Compound  Symmetry  Case  observed  Method  Remark  Result
GaInSb2  P3m1  -  -  SevenNet-0 (machine-learned potential)  -  bulk modulus K 36 GPa
Li1 S2 Sb1  #166  -  -  DFT-PBE  -  elastic constant C33 67.03 GPa; elastic constant C44 22.48 GPa; νH 0.239; polycrystalline longitudinal sound velocity 4.615 km/s; aggregate shear-wave velocity VS 2.701 km/s; θD^el 324.0 K
Mo2 Re1 S8 Ta1  #25  -1.5% biaxial strain parallel to (010)  -  DFT-HSE06  -  computed Eg^dir 2.025 eV
Al1 N4 Ti3  #221  constrained to the Sc3AlN4 lattice  -  WC  -  magnetic moment 0.0 μ_B/atom
Mo1 Ru3 Si3 V2  #38  constrained to the Ta2MoRu3Si3 lattice  -  DFT-r2SCAN  -  average nearest-neighbor distance 2.477 Å; avg. NN distance at the V site (11 neighbors) 2.801 Å
GeSiO4  Cmmm  +1.6% uniaxial strain along [100]  -  DFT-PBEsol  -  mh* (harmonic average over directions) 1.290 mₑ; E(ε) − E(0) 2.988 meV per atom; uniaxial stress (tension positive) 7.335 GPa
Al1 O3 Sc1  #156  -  -  PBE+D3(BJ)  without LO-TO splitting  ω_max(Γ) 790 cm⁻¹
PbNdZnTaO6  F-43m  -  -  MACE-MPA-0 (machine-learned potential)  -  V/N 13 Å^3/atom
Ge1 Hf1 O3  #38  constrained to the GeTiO3 lattice  -  HSE03  -  computed energy band gap 3.2 eV
Zn2GeSiN4  Pc  +2% uniaxial strain along [001]  -  DFT-PBEsol  -  electron effective mass m* 0.25 mₑ
Ge1 O8 Si3  #81  biaxially strained by +1.5% in the (001) plane, cell otherwise fixed  -  PW91  -  E(ε) − E(0) 1.189 meV per atom; mean in-plane stress (negative in compression) 0.846 GPa
Cu2CoSn  Fm-3m  -  a = 5.982 Å (Heusler)  DFT-PBEsol  not the ground state  ρ_calc 9.517 g/cc; average nearest-neighbor distance 2.585 Å; cell parameter a 5.969 Å; avg. NN distance at the Co site (8 neighbors) 2.585 Å
Hf1 O4 V1  #65  -  -  PBE+U  -  computed energy band gap 1.7 eV
GaAl2N3  P-3m1  -  GaAl2N3 (alloy, P63mc): band gap 4.87 eV (film, optical transmittance and reflectance)  HSEsol  -  computed energy band gap 3.4 eV
B1 cadmium(II) sulfide  -  -  CdS (P63mc): band gap 2.53 eV (298 K)  r2SCAN+D3(BJ)  -  computed energy band gap 0.7 eV
Br6 Cs1 Ge2 Rb1  #6  -  -  DFT-r2SCAN  -  cell parameter a 6.274 Å; lattice constant b 7.526 Å; lattice constant c 8.279 Å; ρ_calc 3.729 g/cc; average nearest-neighbor distance 2.715 Å; cell angle beta (conventional cell) 106.2 deg
O8 Si1 Zr3  #71  -  -  revPBE  -  mh* (harmonic average over directions) 1.789 mₑ
zirconium titanate  #31  -1% biaxial strain parallel to (001)  unstrained ZrTiO4 (alloy, Pbcn): band gap 3.65 eV (diffuse reflectance at room temperature)  DFT-PBE  -  computed Eg^dir 3.305 eV
3R-WS2  R3m  at 1.5 GPa  WS2 (3R, R3m) at ambient pressure: a = 3.16, c = 18.45 Å, density 7.73 g/cm³  PBE+D3(BJ)  -  cell parameter a 3.145 Å; lattice constant c 17.75 Å; ρ_calc 8.122 g/cc; average nearest-neighbor distance 2.403 Å; minimum distance from W to its nearest neighbors 2.402 Å; maximum distance from W to its first-shell neighbors 2.404 Å
indium monotelluride  #225  -  -  PET-OMat-S (machine-learned potential)  -  shear modulus (VRH average) 18.72 GPa; Young's modulus (Voigt–Reuss–Hill average) 49.64 GPa; elastic constant C11 74.17 GPa; elastic constant C12 34.17 GPa; elastic constant C44 17.91 GPa; νH 0.326
B2 NiAl  Pm-3m  at 10 GPa  -  DFT (LDA)  -  D(E) averaged from about 0.2 eV below to about 0.2 eV above EF 0.377 states/eV per atom; average electron speed at the Fermi level 7.818 10⁵ m/s
C1 In2 S1  #156  -  -  rSCAN  doubtful: it includes the strain energy of another functional's geometry  E_f 0.1 eV atom⁻¹
Hf4 N7 Zr3  #166  -  -  MACE-MPA-0 (machine-learned potential)  -  bulk modulus K 264 GPa
Pd1 Pt1 V6  #123  -  -  DFT-PBE  -  E_f -0.2 eV atom⁻¹